Simulation summary

SevenNet-l3i5 (machine-learned potential) run on Sn₂SrCaSe₆ [P4/mmm] (remark: without LO-TO splitting) finished: highest Γ-point phonon frequency = 247 cm^-1
MACE-MPA-0 (machine-learned potential) run on KTaO3 [Pm-3m] (remark: without LO-TO splitting) finished: highest Γ-point phonon frequency = 487 cm^-1 [lab value: highest zone-centre phonon 546 cm⁻¹ (single crystal, 300 K, hyper-Raman scattering)]
MACE-MPA-0 (machine-learned potential) run on Pb₂Mo [P6₂22] finished: c44 = 36.13 GPa, Poisson's ratio (Hill) = 0.310, longitudinal wave velocity of the polycrystalline aggregate = 2.995 km/s, polycrystalline shear wave velocity = 1.570 km/s, Debye temperature from elastic wave velocities = 185.1 K
GGA-PBE run on cubic perovskite FeLaO₃ finished: mean atomic volume = 11.6 Å3/atom [lab value: FeLaO3 (Pnma): volume 12.10 Å³/atom (50 K, diffraction)]
DFT-LDA run on Ni₃CoSi₈ [Pmmm], at 10 GPa (remark: doubtful) finished: DOS near EF (about ±0.4 eV) = 0.149 states/eV per atom
PBE+D3(BJ) run on CuGaInO₄ [R3m] finished: DOS near EF (about ±0.2 eV) = 0.049 states/eV per atom, spin polarisation near the Fermi level = -75.14 %, max. atomic spin moment ms = 0.716 μ_B
GGA-PBEsol run on NiAg₂GeTe₄ [I-42m] finished: DOS near EF (about ±0.2 eV) = 0.780 states/eV per atom
GGA-PBEsol run on PtNi₃Si₄ [Pm] finished: mean atomic volume = 12.6 Å3/atom
PBE+U run on FeYBa₃O₆ [R-3c] finished: a-axis lattice constant = 10.41 Å, c lattice constant = 11.64 Å
MACE-MPA-0 (machine-learned potential) run on SnSSe [R3m] (remark: doubtful: it includes the strain energy of another functional's geometry) finished: formation energy per atom = -0.06 eV/atom
GGA-PBEsol run on rock-salt GaP [Fm-3m] finished: mean atomic volume = 16.4 Å3/atom [lab value: GaP (F-43m): volume 20.24 Å³/atom (diffraction)]
GGA-PBE run on Rb₂Cs₃Br₂I₃ [I4/mmm] finished: c13 = 5.14 GPa, c33 = 32.50 GPa, c44 = 3.79 GPa